## TlFe2Br8 [C2/m]
r²SCAN+U+rVV10 results
volume: 32.5 Å³/atom

## Li3In(BO3)2 [P21/c]
DFT (r2SCAN) results
volume: 9.7 Å³/atom
experimental value: volume 9.67 Å³/atom (diffraction)

## ZrNiAuIn [No. 216]
DFT (r2SCAN) results
volume: 17.5 Å³/atom

## Ag2ScNpO6 [P21/c]
DFT (r2SCAN) results
volume: 12.9 Å³/atom

## SrHgCdF6 [No. 163]
DFT (r2SCAN) results
volume: 17.0 Å³/atom

## NiPd5Te [No. 123]
DFT (r2SCAN) results
volume: 16.4 Å³/atom

## PuFe2Si2 [C2/m]
DFT (r2SCAN) results
volume: 15.8 Å³/atom

## Ca2Ir4GaSi3 [No. 115]
DFT (r2SCAN) results
volume: 17.0 Å³/atom

## La2FeCuN [No. 123]
DFT (r2SCAN) results
volume: 20.2 Å³/atom

## Sr3TeO4I2 [No. 38]
DFT (r2SCAN) results
volume: 23.3 Å³/atom

## Mn5Pd6Zn [No. 71]
DFT (r2SCAN) results
volume: 14.6 Å³/atom

## Rb2Mg3NpF12 [No. 166]
r²SCAN+U results
volume: 14.7 Å³/atom

## Sr2CrO5 [C2/m]
DFT (r2SCAN) results
volume: 16.1 Å³/atom

## RbK2PaS4 [No. 10]
r²SCAN+rVV10 results
volume: 29.4 Å³/atom

## CuMnScSe3 [P21/m]
DFT (r2SCAN) results
volume: 20.1 Å³/atom

## Ta3V2W4 [No. 164]
DFT (r2SCAN) results
volume: 15.9 Å³/atom

## La2MnPt4Ga3 [No. 115]
DFT (r2SCAN) results
volume: 19.5 Å³/atom

## Ca2CuRuO6 [No. 14]
DFT (r2SCAN) results
volume: 11.1 Å³/atom

## TiMo5 [No. 65]
DFT (r2SCAN) results
volume: 15.6 Å³/atom

## LaMoO4 [C2/c]
r²SCAN+U results
volume: 13.8 Å³/atom

## FrCuZrSe3 [No. 63]
r²SCAN+rVV10 results
volume: 27.0 Å³/atom

## LiLuCl4 [P2/c]
r²SCAN+rVV10 results
volume: 23.2 Å³/atom

## ScNiSn [P-62m]
DFT (r2SCAN) results
volume: 17.5 Å³/atom
experimental value: ScNiSn (Pnma): volume 18.03 Å³/atom (diffraction)

## SnSi2As4 [No. 111]
DFT (r2SCAN) results
volume: 23.9 Å³/atom

## YbHf2H7 [No. 107]
DFT (r2SCAN) results
volume: 8.6 Å³/atom

## Hg2GeTe4 [I-4]
r²SCAN+rVV10 results
volume: 32.6 Å³/atom

## BiMnGeO5 [No. 15]
r²SCAN+U results
volume: 12.6 Å³/atom

## Ca3LuSb3 [Cc]
r²SCAN+rVV10 results
volume: 28.8 Å³/atom

## HfNbRu2 [No. 51]
DFT (r2SCAN) results
volume: 16.3 Å³/atom

## YFeSi2 [No. 11]
DFT (r2SCAN) results
volume: 16.2 Å³/atom

## C10H8Br2CdCl2N2 [No. 14]
r²SCAN+rVV10 results
volume: 12.8 Å³/atom

## Ca2MnNi3Ge4 [No. 115]
DFT (r2SCAN) results
volume: 16.7 Å³/atom